{"compound": "Ta2AsP", "space_group": "Imm2", "method": "DFT-PBE", "atomic volume [Å3/atom]": 16.8}
{"compound": "AuAgInSn", "space_group": "Pmm2", "system": "1 + 1 superlattice", "method": "MACE-MPA-0 (machine-learned potential)", "remark": "doubtful: it relaxed to a cell whose proportions differ from the given one's by over 8%", "atomic volume [Å3/atom]": 23.5}
{"compound": "AgTaO3", "space_group": "Pm-3m", "method": "MACE-MPA-0 (machine-learned potential)", "atomic volume [Å3/atom]": 12.9, "expt.": "AgTaO3 (R3c): volume 12.10 Å³/atom (diffraction)"}
{"compound": "strontium hafnium tantalum oxide (Sr₂HfTaO₆)", "space_group": "P4/mmm", "system": "SL with (m, n) = (2, 2)", "method": "DFT-PBEsol", "atomic volume [Å3/atom]": 13.4}